When Pb2HfSnO6 (space group Pmm2, no. 25) (cell parameters taken from Pb2TiSnO6) is calculated with vdW-DF-cx, the calculated minimum direct energy gap is 2.314 eV.

We ran WC on SrPSe3 (space group P21/c) (-0.75% biaxial strain in the (001) plane) and found that its calculated minimum direct energy gap is 2.198 eV.

When LiGaO2 (space group Pna21) (-0.5% uniaxial strain along [010]) is calculated with HSE06@PBE, the calculated minimum direct energy gap is 5.033 eV. In experiments on unstrained LiGaO2 (Pna21), the band gap is 5.2 eV.

We ran optB88-vdW on BaSrTiZrO6 (space group F-43m) (-2.4% biaxial strain in the (001) plane) and found that its calculated minimum direct energy gap is 2.425 eV.

When a sheet of AsSbSTe2 is calculated with LDA (remark: doubtful: the k-points may have missed a band edge, or a crossing of bands), the calculated minimum direct energy gap is 0.975 eV.

We ran HSE06@PBE on Sn2Ge2SeTe3 (space group Cm, no. 8) (-3% axial strain in the [001] direction) and found that its calculated minimum direct energy gap is 0.625 eV.

When W2SeTe3 (space group P3m1, no. 156) (4.5 GPa) is calculated with PBE+D3(BJ), the calculated minimum direct energy gap is 0.962 eV.

When MoSSe (space group P-6m2) is calculated with r2SCAN, the calculated minimum direct energy gap is 0.982 eV.

When Ge3N4 (space group I-43d) is calculated with PBE0, the calculated minimum direct energy gap is 4.202 eV.

When Ag2ZnO2 (space group P21/c) (on the lattice of Na2ZnO2) is calculated with mBJ, the calculated minimum direct energy gap is 0.227 eV.

When LaLuO3 (space group P3m1, no. 156) (cell parameters taken from LaScO3) is calculated with LDA, the calculated minimum direct energy gap is 4.264 eV. Experiment gives unstrained LaLuO3 (perovskite, Pnma) an optical gap of 5.6 eV.

When InYAl2N4 (space group P3m1) is calculated with GW (G0W0 from PBE), the calculated minimum direct energy gap is 2.300 eV.

When ZrWO5 (space group Pm) (-4.5% biaxial strain in the (100) plane) is calculated with HSE06@PBE, the calculated minimum direct energy gap is 4.583 eV.

We ran r2SCAN+rVV10 on W3MoSSe7 (space group P3m1) (-1% biaxial strain in the (0001) plane) and found that its calculated minimum direct energy gap is 1.419 eV.

When a sheet of GaSbSeTe2 is calculated with PBEsol (remark: doubtful: the gap is so narrow that the bands may be crossed or inverted), the calculated minimum direct energy gap is 0.763 eV.

When TlAlPAs (space group Pmm2) (at 1 GPa) is calculated with HSE06, the calculated minimum direct energy gap is 0.578 eV.

We ran B3LYP on B3 AlP (+0.8% axial strain in the [110] direction) and found that its calculated minimum direct energy gap is 4.612 eV. Experimentally, unstrained AlP (zincblende, F-43m) has a smallest direct gap of 3.63 eV (at zone centre, extrapolated to 0 K).

When Ga2SbAs (space group F-43m) is calculated with HSE06, the calculated minimum direct energy gap is 0.169 eV. Experimentally, GaAs0.5Sb0.5 (alloy, F-43m) has a band gap of 0.81 eV.

We ran HSE06@PBE on Cd2ZnTe3 (space group P3m1, no. 156) (17% unlike-species pairs, P3m1 ordering) and found that its calculated minimum direct energy gap is 1.314 eV.

We ran HSE06 on a nanosheet of CdAs2SnS6 and found that its calculated minimum direct energy gap is 2.305 eV.

We ran HSE06@PBE on NaAlTe2 (space group I4/mcm) (-1.5% biaxial strain in the (001) plane) and found that its calculated minimum direct energy gap is 1.892 eV.

When MgPbSn2O6 (space group P4/mmm, no. 123) is calculated with PBEsol, the calculated minimum direct energy gap is 2.628 eV.

When Mg2Cd2SeTe3 (space group Fmm2) is calculated with PBE0@PBE, the calculated minimum direct energy gap is 2.747 eV.

When SrFe2HfO6 (space group R3) is calculated with PBE, the calculated minimum direct energy gap is 0.942 eV.

We ran HSE06@PBE on In2SeS (space group Pm) and found that its calculated minimum direct energy gap is 1.177 eV.

When GeSi4C5 (space group P3m1, no. 156) is calculated with GW (G0W0 from PBE), the calculated minimum direct energy gap is 3.785 eV.

We ran HSE06@PBE on Bi2O2Se (space group I4/mmm, no. 139) (biaxial ε_∥ = -0.8%, (001) plane) and found that its calculated minimum direct energy gap is 2.258 eV.

We ran r2SCANh on Ce2SnPbO6 (space group R3, no. 146) and found that its calculated minimum direct energy gap is 2.240 eV.

When quartz (SiO2) (space group P3_221, no. 154) (+2.4% axial strain in the [0001] direction) is calculated with HSE06@PBE, the calculated minimum direct energy gap is 7.897 eV. Measurements on unstrained SiO2 (P42/mnm) find an optical gap of 8.75 eV (single crystal, 290 K, optical absorption threshold).

When BaBPF10 (space group P-62m, no. 189) (biaxial ε_∥ = +1%, (0001) plane) is calculated with PBE, the calculated minimum direct energy gap is 7.210 eV.

We ran HSE06 on a nanosheet of Al2SeS (cell parameters taken from Ga2SeS) and found that its calculated minimum direct energy gap is 3.489 eV.

When K3B2Nb3O12 (space group P31m, no. 157) (biaxial ε_∥ = +0.8%, (0001) plane) is calculated with r2SCAN, the calculated minimum direct energy gap is 2.620 eV.